First-principles data

A 2D slab of tin(II) oxide was studied in PBEsol (remark: without LO-TO splitting), where its highest phonon wavenumber at q = 0 (without LO–TO splitting) equals 594 cm⁻¹.
Within revPBE, rutile tin(IV) oxide (under uniaxial strain of -0.75% in the [001] direction) (remark: without LO-TO splitting) is found to have a highest phonon wavenumber at q = 0 (without LO–TO splitting) of 678 cm⁻¹. When unstrained SnO2 (rutile, P42/mnm) is measured, the highest zone-centre phonon is 776 cm⁻¹ (single crystal, B2g, Raman).
Within MACE-MPA-0 (machine-learned potential), trigonal CV2 in P-3m1 (+2.25% biaxial strain parallel to (0001)) (remark: without LO-TO splitting) is found to have a highest phonon wavenumber at q = 0 (without LO–TO splitting) of 538 cm⁻¹.
trigonal YGa2Al3N6 in P3m1 was studied in PBE (remark: without LO-TO splitting), where its highest phonon wavenumber at q = 0 (without LO–TO splitting) equals 803 cm⁻¹.
Within CHGNet 0.3.0 (machine-learned potential), Ti2InC MAX phase (remark: without LO-TO splitting) is found to have a highest phonon wavenumber at q = 0 (without LO–TO splitting) of 468 cm⁻¹.
trirutile zinc tantalate was studied in SevenNet-l3i5 (machine-learned potential) (remark: without LO-TO splitting), where its highest phonon wavenumber at q = 0 (without LO–TO splitting) equals 850 cm⁻¹.
Within MACE-MPA-0 (machine-learned potential), tetragonal ordered Sc0.25In0.25Al0.5N in I-4 (remark: without LO-TO splitting) is found to have a highest phonon wavenumber at q = 0 (without LO–TO splitting) of 659 cm⁻¹.
monoclinic InSbSeTe2 in Cm was studied in PET-MAD-S 1.6+D3(BJ) (machine-learned potential) (remark: without LO-TO splitting), where its highest phonon wavenumber at q = 0 (without LO–TO splitting) equals 188 cm⁻¹.
Within PET-OMat-S (machine-learned potential), monoclinic ordered Sc0.5Ga0.25Al0.25N in Cm (remark: without LO-TO splitting) is found to have a highest phonon wavenumber at q = 0 (without LO–TO splitting) of 674 cm⁻¹.
ZrTe in P-6m2 (+1.5% biaxial strain in the (0001) plane) was studied in MACE-MPA-0 (machine-learned potential) (remark: without LO-TO splitting), where its highest phonon wavenumber at q = 0 (without LO–TO splitting) equals 176 cm⁻¹.
monoclinic CrCoSn2 in P2/m was studied in MACE-MPA-0 (machine-learned potential) (remark: without LO-TO splitting), where its highest phonon wavenumber at q = 0 (without LO–TO splitting) equals 227 cm⁻¹.
Within PBE, tetragonal zirconium oxide sulfide (-1.5% biaxial strain parallel to (001)) (remark: without LO-TO splitting) is found to have a highest phonon wavenumber at q = 0 (without LO–TO splitting) of 571 cm⁻¹.
hexagonal boron nitride in P-6m2 (under uniaxial strain of +1% in the [11-20] direction) was studied in GFN1-xTB (tight binding) (remark: without LO-TO splitting), where its highest phonon wavenumber at q = 0 (without LO–TO splitting) equals 1242 cm⁻¹. Experiment gives unstrained BN (hexagonal, AA' stacking, P63/mmc) a highest zone-centre phonon of 1366 cm⁻¹ (Raman spectroscopy).
Within PBEsol+D3, trigonal ordered ZnS0.75Te0.25 in P3m1 (remark: without LO-TO splitting) is found to have a highest phonon wavenumber at q = 0 (without LO–TO splitting) of 366 cm⁻¹.
β-Bi2Pd (+2.4% biaxial strain parallel to (001)) was studied in PBE+D3(BJ) (remark: without LO-TO splitting), where its highest phonon wavenumber at q = 0 (without LO–TO splitting) equals 102 cm⁻¹.
tetragonal Zr3Nb2C5 in I4/mmm was studied in PET-MAD-S 1.6 (machine-learned potential) (remark: without LO-TO splitting), where its highest phonon wavenumber at q = 0 (without LO–TO splitting) equals 617 cm⁻¹.